K3FeO4 (I-42m) | PBE | energy of formation: -1.42 eV per atom
rhombohedral Na6BiH2Cl (#146) | r²SCAN+rVV10 | energy of formation: -0.69 eV per atom
szomolnokite (FeSO4·H2O) | r²SCAN+U | calculated least direct gap: 3.67 eV
half-Heusler TiNiSi, temperature: 300 | PET-OMAD, anharmonic (SCPH), static frequency at 300 K (on a structure that the potential relaxed and DFT didn't) | static frequency of the lowest optical mode at Γ at 300 K by SCPH in a learned potential: 297 cm⁻¹
monoclinic Ni3Pd3Te4 (#8) | r2SCAN | net moment: 0.00 μB per atom
orthorhombic Y2ReC2 (#62) | r2SCAN | volume: 16.6 Å³ per atom
ScCoSn (I41md), no spin | r2SCAN | density: 6.60 g/cm³ | cohesive energy: 4.22 eV/atom | states at Fermi level: 0.509 per eV per atom
rhombohedral Li4BeN2 (#166) | HSE06 | net moment: 0.00 μB per atom
rhombohedral Mg2Al2SbSe5 (#166) | r²SCAN+rVV10 | energy of formation: -1.07 eV per atom
cubic potassium hexabromopalladate | rev-vdW-DF2 | energy of formation: -0.99 eV per atom
tetragonal ThOSe (thorium oxide selenide) (#129) | HSE06 | calculated least direct gap: 1.61 eV [experiment: band gap = 1.65 eV (single crystal, single-crystal optical absorption)]
hexagonal Tl3MnBr5 (#193) | r²SCAN+U+rVV10 | energy of formation: -1.03 eV per atom
monoclinic BeP2O6 (beryllium polyphosphate) (#15) | HSE06 | calculated least direct gap: 7.87 eV
La2TeI2 (R-3m) | vdW-DF3-opt2 | energy of formation: -1.52 eV per atom
cubic K2CuIO6 (#225) | r²SCAN+rVV10 | energy of formation: -0.90 eV per atom
Na2(N3)(OCN) (R3m) | r2SCAN | net moment: 0.00 μB per atom